DFT results

- NiCuTe2, (10-10) slab, about 7 Å thick: DFT (PBE) a-axis length 4.136 Å, lattice constant b 5.324 Å, average nearest-neighbor distance 2.588 Å, vertical height h between the lowest and highest atoms 5.855 Å
- Si3CGe2 [Cm]: DFT (PBEsol) a-axis length 12.12 Å, lattice constant b 3.596 Å, lattice constant c 10.35 Å
- Al3BN4 [Cmc21], Fe substituting for Al (site 2 of 2), 1 in 18: DFT (r2SCAN) a-axis length 6.016 Å, lattice constant b 10.34 Å, lattice constant c 4.733 Å, average bond length at the dopant site (4 nearest neighbors) 1.933 Å, atomic volume change ΔΩ/Ω_0 0.413 %
- Ga2Al3As5 [Cm]: DFT (r2SCAN) a-axis length 6.950 Å, lattice constant b 4.013 Å, lattice constant c 16.53 Å
- Al5Mo [P6_322]: DFT (PBE) a-axis length 4.912 Å, lattice constant c 8.885 Å, volumetric mass density 4.130 g cm⁻³, average nearest-neighbor distance 2.756 Å, shortest nearest-neighbor distance 2.752 Å; vs experimental value: a = 4.912, c = 8.86 Å (diffraction); Al5Mo (phase not stated): density = 3.981 g/cm³ (X-ray)
- TaHfCN [P1], substitutional Bi impurity at the Hf site (site 2 of 3), 1 in 6: DFT (PBEsol) a-axis length 3.123 Å, lattice constant b 5.442 Å, lattice constant c 8.333 Å, average bond length at the dopant site (6 nearest neighbors) 2.422 Å, atomic volume change ΔΩ/Ω_0 3.292 %
- MgO [R-3m], substitutional P impurity at the O site, under -2.4% of biaxial strain in the (111) plane, 1 in 16: DFT (PBE) a-axis length 2.931 Å, lattice constant c 7.696 Å, average bond length at the dopant site (6 nearest neighbors) 2.300 Å, atomic volume change ΔΩ/Ω_0 3.798 %
- Mg3ZnS4 [Pm-3m]: DFT (PBEsol) a-axis length 5.140 Å
- KSr2AsI2 [P-6m2]: DFT (PBEsol) a-axis length 4.495 Å, lattice constant c 12.70 Å, volumetric mass density 4.060 g cm⁻³, average nearest-neighbor distance 3.281 Å, shortest nearest-neighbor distance 3.100 Å
- AlV2C MAX phase [P6_3/mmc], substitutional Hg impurity at the Al site, 1 in 8: DFT (r2SCAN) a-axis length 2.899 Å, lattice constant c 13.21 Å, average bond length at the dopant site (12 nearest neighbors) 2.846 Å, atomic volume change ΔΩ/Ω_0 1.700 %
- chalcopyrite ZnSnAs2 [I-42d], S substituting for As, 12.5% S: DFT (r2SCAN) a-axis length 5.870 Å, lattice constant c 11.79 Å, average bond length at the dopant site (4 nearest neighbors) 2.549 Å, atomic volume change ΔΩ/Ω_0 0.404 %
- ordered InSe0.75S0.25 [C2/m]: r2SCAN+D3(BJ) a-axis length 34.34 Å, lattice constant b 3.984 Å, lattice constant c 6.897 Å, volumetric mass density 5.228 g cm⁻³, average nearest-neighbor distance 2.600 Å, lattice parameter β (conventional cell) 101.3 °